DFT results

compound; space group; system; expt.; theory; remark; work function Φ [eV]
LiZn; -; slab model of the (111) surface, approximately 14 Å thick, with Pd on the outermost Li sites; -; DFT (r2SCAN); -; 4.62
AgO; -; slab model of the (101) surface, ≈8-Å-thick layer; -; hybrid DFT (HSE06); doubtful: this k-mesh is coarse for a metal; 5.70
(010) orthorhombic MgScGe₂ surface; Amm2; 8.1 Å thin film; -; DFT-PBE; -; 3.65
(101) face-centered tetragonal In surface; -; 12.9 Å thin film; In (I4/mmm): work function 4.12 eV; PBEsol+D3(BJ)+SOC; -; 3.83
monoclinic Hf₂TiSe₆; C2/m; 2D sheet, 2-layer; -; DFT (LDA); -; 5.59
(010) orthorhombic WRuP₂ surface; Pmn2₁; 17.4 Å thin film; -; DFT-PBEsol; -; 4.85
VO₂(R); -; (100) slab, 11.5 Å thin film; VO2 (P21/c): work function 4.81 eV; DFT-PBEsol; -; 5.90
(110) orthorhombic ordered NiGe₀.₅Si₀.₅ surface; Pmm2; 4.6 Å thin film; -; DFT-PBE; -; 4.75
(101̄0) 4H-Ag surface; -; 7.6 Å thin film; Ag (Fm-3m): work function 4.3 eV (bulk); DFT-PBEsol; -; 4.60
(010) orthorhombic ScNbSi₄ surface; Amm2; 3.6 Å thin film; -; DFT (LDA); -; 4.52
FeCo; -; slab model of the (110) surface, approximately 8 Å thick, with Mo on the outermost Co sites; -; DFT-PBEsol; -; 4.87
ZrTiSi2; Pmc21; (010) surface, 5.2 Å film; -; DFT-PBEsol; -; 3.98
(112̄0) trigonal CrPtTe₂ surface; P3̄m1; 6.2 Å thin film; -; DFT-PBEsol; -; 4.59
BaFe2S3; Cmcm; (110) surface, 6.6 Å film; -; DFT (LDA); doubtful; 3.36
(110) tetragonal WGeSi surface; I4mm; 11.6 Å thin film; -; DFT-PBE; -; 4.34
rock-salt TiN; Fm-3m; (110) surface, 6.0 Å film; TiN (Fm-3m): work function 3.74 eV (approximate value); rev-vdW-DF2; -; 3.57
(001) cubic ScB₁₂ surface; -; 11.1 Å thin film; -; r2SCAN+rVV10; -; 5.56
(010) monoclinic ordered PtSSe₀.₅Te₀.₅ surface; Cm; 7.5 Å thin film; -; DFT (LDA); -; 5.36
HfRu; -; slab model of the (110) surface, approximately 11 Å thick, with Ga on the outermost Hf sites; -; DFT-PBEsol; -; 4.58
FeNiB₂; -; slab model of the (010) surface, approximately 9 Å thick, indexed in the ordered unit cell, with Co on the outermost Fe sites; -; HSEsol; doubtful: this k-mesh is coarse for a metal; 5.21
rhombohedral Bi; R-3m; (11-20) surface, 9.2 Å film; Bi (R-3m): work function 4.4 eV (average over several experimental determinations); DFT-PBE; -; 4.07
(100) orthorhombic Ru₂CoAl₃ surface; Cmmm; 4.1 Å thin film; -; DFT-PBEsol; -; 4.71
SrHg; -; slab model of the (110) surface, approximately 8 Å thick, with Ba on the outermost Sr sites; -; PBE+D3(BJ); -; 2.46
(100) orthorhombic ordered Ta₀.₅Nb₀.₅N surface; Imm2; 8.8 Å thin film; -; DFT-PBEsol; -; 4.32
(010) orthorhombic CoNiGe₂ surface; Pmn2₁; 5.3 Å thin film; -; DFT-PBEsol; -; 4.74
(100) orthorhombic ordered Hf₀.₅Ti₀.₅B surface; Pmn2₁; 9.4 Å thin film; -; r2SCAN+SOC; -; 3.70
HgIn; R-3m; (11-20) surface, 7.4 Å film; -; DFT-PBE; -; 3.99
(112̄0) rhombohedral TlBiSe₂ surface; R3̄m; 6.5 Å thin film; TlBiSe2 (R-3m): work function 4.7 eV ((001) face, 300 K, He I photoemission with sample bias); DFT-PBE; -; 4.32
MnP-type NiSi; Pnma; (001) surface, 5.6 Å film; NiSi (Pnma): work function 4.82 eV; DFT (r2SCAN); -; 4.40
(111) Cu surface; -; 16.8 Å thin film; work function 4.88 eV (fcc, single crystal, (111) face); DFT-PBE; -; 4.75
(110) cubic MnCo₂Ge surface; Fm3̄m; 4.0 Å thin film; -; DFT-PBE; -; 4.49
RuNi; P4/mmm; (110) surface, 9.2 Å film; -; DFT-PBE; -; 4.84